Simulation summary

Task: estimate the r2SCAN result for orthorhombic NbRhGe (space group Pnma).
Answer: calculated Eg 0.0 eV

In experiments on AgBi3S5 (C2/m), the band gap is 0.6 eV (polycrystal, 295 K, diffuse reflectance absorption edge).
Task: estimate the HSE06 result for monoclinic AgBi3S5 (space group C2/m).
Answer: calculated Eg 1.1 eV

Q: What does HSE06 give for hexagonal CsTiBO4 (space group P63mc)?
A: The calculated Eg is 5.6 eV.

Task: estimate the r2SCAN result for Mn2GeSe4 (space group P-42m).
Answer: calculated Eg 1.1 eV

Q: What does r2SCAN+D4 give for (As4S5)(As4OS5) (space group Cm) (no spin)?
A: The calculated Eg is 1.9 eV.

Task: estimate the HSE06 result for Lu2HgTe4 (space group P-3m1).
Answer: calculated Eg 0.6 eV

Q: What does DD-r2SCANH with spin-orbit coupling give for tetragonal NaCuSe (space group P4/nmm)?
A: The calculated Eg is 1.4 eV.

Task: estimate the DD-RSH-CAM with spin-orbit coupling result for rhombohedral Sr2PI (space group R-3m).
Answer: calculated Eg 2.8 eV

Task: estimate the DD-r2SCANH with spin-orbit coupling result for elpasolite cesium sodium yttrium fluoride.
Answer: calculated Eg 12.5 eV

Q: What does r2SCAN give for tetragonal NaCo2B2 (space group I4/mmm)?
A: The calculated Eg is 0.0 eV.

Q: What does PBE0 give for BaSnWO6 (space group P312)?
A: The calculated Eg is 4.7 eV.

Task: estimate the HSEsol result for NbS4 (space group Ibam).
Answer: calculated Eg 1.7 eV

Task: estimate the HSE06 result for tetragonal potassium permanganate (space group I41/a).
Answer: calculated Eg 3.2 eV

Q: What does r2SCAN+rVV10 give for monoclinic MgSiSe3 (space group P21)?
A: The calculated Eg is 2.8 eV.

Task: estimate the r2SCANh result for monoclinic copper hydroxyfluoride (space group P21/c).
Answer: calculated Eg 2.7 eV

Q: What does r2SCAN+rVV10 give for orthorhombic Ba3BiO3Br3 (space group Pnma)?
A: The calculated Eg is 4.3 eV.